Calculated properties

formula, space group, system, functional, theoretical band gap E_g [eV], experiment
ordered AlSb0.5P0.5, #115, -, GW (G0W0 from PBE), 1.14, -
beryllium zinc sulfide BeZnS2, #115, -1.2% uniaxial strain along [100], DFT-PBEsol, 2.82, -
C1 Hf1 N1 Ti1, #123, -, DFT (LDA), 0.00, -
half-Heusler titanium cobalt antimonide, #216, +2.4% biaxial strain in the (001) plane, GW (G0W0 from PBE), 1.33, -
zirconium hafnium carbide Zr2HfC, #194, on the lattice of Zr2RuC, DFT-PBE, 0.00, -
zinc-blende aluminum monophosphide, #216, "+1% biaxial strain in the (001) plane, other dimensions held", DFT (r2SCAN), 1.89, "unstrained AlP (zincblende, F-43m): band gap 2.49 eV (0 K, indirect)"
zinc-blende ZnSe, #216, -, HSE06@PBE, 2.37, "band gap 2.58 eV (298 K, direct)"
sodium lanthanum oxide (NaLaO2), #166, -, HSE06@PBE, 5.49, -
rock-salt calcium monotelluride, #225, -, DFT (LDA), 1.27, optical gap 4.1 eV
rock-salt strontium monoselenide, #225, -1.2% biaxial strain in the (001) plane, hybrid DFT (HSE06), 2.97, "unstrained SrSe (NaCl type, Fm-3m): optical gap 3.73 eV (300 K, absorption edge)"
Al2 As1 In1 P2, #119, +3% biaxial strain in the (001) plane, GW (G0W0 from PBE), 1.93, -
β1-Cu3Al, -, at 15 GPa, LDA (VWN), 0.00, -
tetragonal lithium indate, -, "+2% biaxial strain in the (001) plane, other dimensions held", DFT-PBE, 1.94, "unstrained LiInO2 (tetragonal, I41/amd): band gap 4.0 eV (powder, UV-vis diffuse reflectance)"
rock-salt CaS, Fm-3m, -1.6% biaxial strain in the (111) plane, PBE0@PBE, 4.07, unstrained CaS (Fm-3m): band gap 4.41 eV
MgCdSe2, P3m1, -, MS2, 1.80, -
rock-salt SrO, Fm-3m, -, DFT (r2SCAN), 3.75, band gap 5.9 eV (rock-salt)
LiAg7, Fm-3m, -, DFT (r2SCAN), 0.00, -
copper (Cu), #225, +2.25% biaxial strain in the (001) plane, RPBE, 0.00, "unstrained Cu (Fm-3m): band gap 0 eV (a metal, no gap)"
antiperovskite Sc3BPb, -, -, LDA (VWN), 0.00, -
zinc-blende ZnO, -, -, DFT-PBE, 0.72, band gap 3.27 eV (zinc blende)
CsCl-type IrGa, -, on the lattice of IrAl, hybrid DFT (HSE06), 0.00, -
ordered CdS0.5Se0.5, #115, -, DFT-PBE, 0.71, -
NaCl-type sodium iodide, -, -, DFT-PBEsol, 3.58, "band gap 5.9 eV (rock salt, mostly low-temperature values)"
vacancy-ordered double perovskite cesium hexaiodotellurate(IV), -, +0.8% biaxial strain in the (001) plane, HSE06@PBE, 1.75, "unstrained Cs2TeI6 (Fm-3m): optical gap 1.59 eV (approximate, UV-visible diffuse reflectance)"